Q: What does r2SCAN+rVV10 give for As4 Br1 Na1 O6 (C2/m, no. 12)?
A: The energy above the convex hull of competing phases is 20 meV per atom.

Task: estimate the r²SCAN result for Mg2CoH5 (I4mm).
Answer: formation energy -0.29 eV/atom
Experiment gives Mg2CoH5 (P4/nmm) a formation enthalpy of -215 kJ/mol.

Q: What does r2SCAN+rVV10 give for SeIBr (Cm)?
A: The density ρ is 4.92 g/cc, the energy above the convex hull of competing phases is 94 meV per atom and the atomization energy per atom is 1.83 eV/atom.

Q: What does r2SCAN, static, by perturbation theory give for Be3 Br1 P3 Rb4 (P-6m2, no. 187)?
A: The zero-frequency second-order non-linear optical coefficient d of the powder is 4.11 pm/V and the static SHG coefficient d for parallel polarizations in the optimal direction is 5.95 pm/V.

Task: estimate the r2SCAN+rVV10 with independent particles and HSE06's gap result for As1 I1 Te1 (P3m1, no. 156).
Answer: independent-particle electronic dielectric constant 15.95, variation of the optical absorption onset with polarisation 0.00 eV and α(589 nm) 30.71 per μm

Q: What does r²SCAN give for Ag1 As1 Mo1 O6 (Pnma, no. 62)?
A: The net magnetization is 0.00 μB per atom.

Q: What does r²SCAN give for Ho1 O4 V1 (I41/a, no. 88) (remark: without LO-TO splitting)?
A: The highest-frequency Γ mode without LO–TO splitting is 849 cm-1.
Experiment gives Ho1 O4 V1 (I41/amd) a highest zone-centre phonon of 891 cm⁻¹ (Raman).

Q: What does HSE06+D3 give for ordered InAs0.5P0.5 (P3m1, no. 156)?
A: The net magnetization is 0.00 μB per atom.

Task: estimate the PBEsol result for LiTi2O4 (Imm2).
Answer: atomic volume 9.8 Å^3/atom
In experiments on LiTi2O4 (Fd-3m), the volume is 10.55 Å³/atom (diffraction).

Q: What does r²SCAN give for rock salt ScS?
A: The formation energy is -2.11 eV/atom.
In experiments on ScS (Fm-3m), the formation enthalpy is -413 kJ/mol (powder, 298 K, mass-loss Knudsen effusion).

Task: estimate the r²SCAN result for Al4 In1 Li3 Te8 (P-4, no. 81).
Answer: formation energy -0.69 eV/atom

Q: What does G₀W₀@r2SCAN, before the exciton give for Al1 O4 P1 (C2221, no. 20)?
A: The calculated G₀W₀ quasiparticle gap (excitonic effects neglected) is 9.58 eV.

Q: What does PET-MAD, in a cluster expansion on structures that the potential relaxed and DFT didn't give for Li2BiSe2Br (P-3m1) (pair: Br Se)?
A: The critical temperature for disordering predicted by a machine-learned interatomic potential's cluster expansion is 3330 K, the antisite fraction at 1000 K from an MLIP-based cluster expansion is 2.0 % and the chemical ordering energy from a cluster expansion fitted to a machine-learning potential is 104 meV per atom.

Q: What does r2SCAN+rVV10 give for Be2 C6 N6 Os1 (P-3m1, no. 164) (remark: without LO-TO splitting)?
A: The highest-frequency Γ mode without LO–TO splitting is 2262 cm-1.

Task: estimate the r2SCAN+rVV10 result for Br1 N1 O2 Rb2 (Amm2, no. 38).
Answer: formation energy -1.34 eV/atom

Task: estimate the r2SCAN+rVV10 result for C1 Cl2 Nb2 Pb1 (P-3m1, no. 164).
Answer: hyperbolic bandwidth 0.25 eV, chroma C* 10, L* 77, a* (CIE 1976 L*a*b*) 2, CIE b* 10 and minimum ħω_p over polarizations 0.42 eV

Q: What does r²SCAN give for Hg1 Li1 Mg1 (I4mm, no. 107)?
A: The atomic volume is 18.9 Å^3/atom.

Q: What does Boltzmann equation in PET-MAD, on a structure that the potential relaxed and DFT didn't give for Bi1 Na1 O3 (R3c, no. 161) (temperature: 300)?
A: The MLIP-BTE ⟨κ_lat⟩ at 300 K is 4.63 W/(m K), the largest principal value of the lattice thermal conductivity tensor at 300 K (machine learning interatomic potential, phonon BTE) is 4.68 W/(m K), the lattice contribution to the thermal conductivity at 300 K, minimized over direction (Boltzmann equation, ML interatomic potential) is 4.60 W/(m K), the highest-to-lowest directional ratio of lattice thermal conductivity κ_l at 300 K obtained by solving the BTE with a machine learning potential (MLP) is 1.02, the isotopically pure mean κ_L at 300 K (MLIP, BTE) is 4.63 W/(m K) and the mean frequency-normalised phonon linewidth at 300 K from MLIP-based Boltzmann transport is 3.2 %.

Q: What does r2SCAN+rVV10 give for PdGeS (P213) (remark: without LO-TO splitting)?
A: The highest-frequency Γ mode without LO–TO splitting is 340 cm-1.

Q: What does r2SCAN+rVV10 give for fergusonite LaNbO4 (C2/c)?
A: The net magnetization is 0.00 μB per atom.

Q: What does derived from HSE06 and from r2SCAN's bands fitted to HSE06's (with spin-orbit coupling) give for Cl1 I1 Sn1 (Pnma, no. 62) (temperature: 300, bands: hse06, carriers: holes, doping: 19)?
A: The calculated SOC-corrected band gap is 2.96 eV.

Task: estimate the r2SCAN+rVV10 result for Ag2 K1 S4 Sb1 (I-42m, no. 121).
Answer: density ρ 4.26 g/cc, energy above the convex hull of competing phases 8 meV per atom and atomization energy per atom 3.27 eV/atom

Q: What does r2SCAN with independent particles and HSE06's gap, at long wavelengths give for F6 Hg3 O1 Sb2 (C2, no. 5)?
A: The long-wavelength birefringence in the independent-particle approximation is 0.518 and the zero-frequency IPA refractive index n(0) is 1.94.

Q: What does evGW0 give for Ca2 Nb2 O7 (Cc, no. 9)?
A: The calculated bandgap is 4.11 eV.
In the lab, Ca2 Nb2 O7 (phase not stated) shows a band gap of 4.3 eV (powder).